At the PBE+U level, Cu2NiF6 (space group P42/mnm) shows a cell volume per atom of 11.7 Å^3/atom.
At the PBEsol level, ordered Sc0.8In0.2N (space group I4/m) (+2% equibiaxial strain in (001)) shows a cell volume per atom of 11.7 Å^3/atom.
According to LDA, zinc blende CdTe (-0.75% equibiaxial strain in (001)) has a cell volume per atom of 33.4 Å^3/atom. Experiment gives unstrained CdTe (F-43m) a volume of 34.01 Å³/atom (diffraction).
At the PBE level, PbTiO3 (space group R32) shows a cell volume per atom of 13.9 Å^3/atom. In experiments on PbTiO3 (P4mm), the volume is 12.68 Å³/atom (298 K, diffraction).